DFT results

Task: estimate the PBEsol result for InGa3AlP5 (R3m).
Answer: V/N 21.2 Å3/atom

Task: estimate the r²SCAN+D3(BJ) result for W2Mo2S5Se3 (Cm).
Answer: V/N 18.9 Å3/atom

Q: What does PBEsol give for θ-TaN (P-6m2)?
A: The V/N is 10.7 Å3/atom.
In the lab, it shows a volume of 10.78 Å³/atom (diffraction).

Task: estimate the MACE-MPA-0 (machine-learned potential) result for Hf2GeSiO8 (C2).
Answer: V/N 21.9 Å3/atom

Task: estimate the PET-MAD-S 1.6 (machine-learned potential) result for HfWO5 (Pm).
Answer: V/N 12.9 Å3/atom

Q: What does PBE give for Ga3SbAs2 (P3m1)?
A: The V/N is 26.0 Å3/atom.

Q: What does MACE-MPA-0 (machine-learned potential) give for 4H-zinc monosulfide (P6_3mc)?
A: The V/N is 20.2 Å3/atom.
When it is measured, the volume is 19.81 Å³/atom (4-layer polytype, diffraction).

Task: estimate the r2SCAN result for PbSi5GeC5 (Cm).
Answer: V/N 13.0 Å3/atom

Task: estimate the PBE+rVV10L+U result for monoclinic β-molybdic anhydride.
Answer: V/N 13.3 Å3/atom
Measurements on MoO3 (Pnma) find a volume of 12.68 Å³/atom (293 K, diffraction).

Q: What does PET-MAD-S 1.6 (machine-learned potential) give for Au2PdBi (P4/mmm)?
A: The V/N is 19.5 Å3/atom.

Q: What does PET-OMat-S (machine-learned potential) give for Sr2LaTaAs4 (C2/m)?
A: The V/N is 26.7 Å3/atom.

Q: What does MACE-MPA-0+D3(BJ) (machine-learned potential) give for HfGeO4 (F-43m)?
A: The V/N is 25.4 Å3/atom.
As measured, HfGeO4 (I41/a) has a volume of 10.34 Å³/atom (diffraction).

Q: What does PBE give for YLuS3 (R32)?
A: The V/N is 24.8 Å3/atom.

Q: What does GFN1-xTB (tight binding) give for ZrGeSi4N8 (Pm) (remark: doubtful: it relaxed to a cell whose proportions differ from the given one's by over 8%)?
A: The V/N is 11.7 Å3/atom.

Task: estimate the PBE result for InCu2Sb (P-6m2).
Answer: V/N 19.4 Å3/atom

Task: estimate the MACE-MPA-0 (machine-learned potential) result for ZrScAg6 (P-6m2).
Answer: V/N 18.8 Å3/atom

Task: estimate the PBE result for CsCl-type nickel monoaluminide.
Answer: V/N 12.1 Å3/atom
Experimentally, it has a volume of 11.96 Å³/atom (diffraction).

Q: What does PET-OMAD-S+D3(BJ) (machine-learned potential) give for Al4PSb3 (Pmm2)?
A: The V/N is 25.8 Å3/atom.

Task: estimate the rev-vdW-DF2 result for α-stannous selenide (Pnma).
Answer: V/N 27.4 Å3/atom
In experiments on SnSe (Fm-3m), the volume is 27.27 Å³/atom (diffraction).

Task: estimate the rSCAN result for MgZnNi4O8 (I-4).
Answer: V/N 9.8 Å3/atom

Q: What does LDA give for TaVMoWO11 (R3m)?
A: The V/N is 14.2 Å3/atom.

Task: estimate the r2SCAN result for NaAgPdH4 (I-4m2).
Answer: V/N 11.3 Å3/atom

Q: What does r2SCAN give for LaAc3 (Pm-3m)?
A: The V/N is 43.9 Å3/atom.

Task: estimate the SevenNet-l3i5+D3(BJ) (machine-learned potential) result for Ta3NbN4O4 (P1).
Answer: V/N 13.7 Å3/atom

Task: estimate the SevenNet-0 (machine-learned potential) result for Cd2MgS3 (P3m1).
Answer: V/N 25.2 Å3/atom

Task: estimate the PBEsol result for InGaAs2 (Pmn2_1).
Answer: V/N 25.4 Å3/atom

Task: estimate the SevenNet-0 (machine-learned potential) result for AlGaPAs (Cm).
Answer: V/N 22.2 Å3/atom

Task: estimate the PET-OMat-S (machine-learned potential) result for Ga3Al2As5 (R3m).
Answer: V/N 23.7 Å3/atom

Q: What does GFN1-xTB (tight binding) give for Ga3AlP4 (I-42m)?
A: The V/N is 22.2 Å3/atom.

Q: What does PET-MAD-S 1.6 (machine-learned potential) give for wurtzite boron monoarsenide?
A: The V/N is 13.7 Å3/atom.
As measured, BAs (F-43m) has a volume of 13.63 Å³/atom (diffraction).

Task: estimate the PET-MAD-S 1.6 (machine-learned potential) result for Li4NCl (R-3m).
Answer: V/N 12.6 Å3/atom

Q: What does PET-OMAD-S+D3(BJ) (machine-learned potential) give for monoclinic gallium monotelluride (C2/m)?
A: The V/N is 27.5 Å3/atom.
In experiments on it, the volume is 29.94 Å³/atom (diffraction).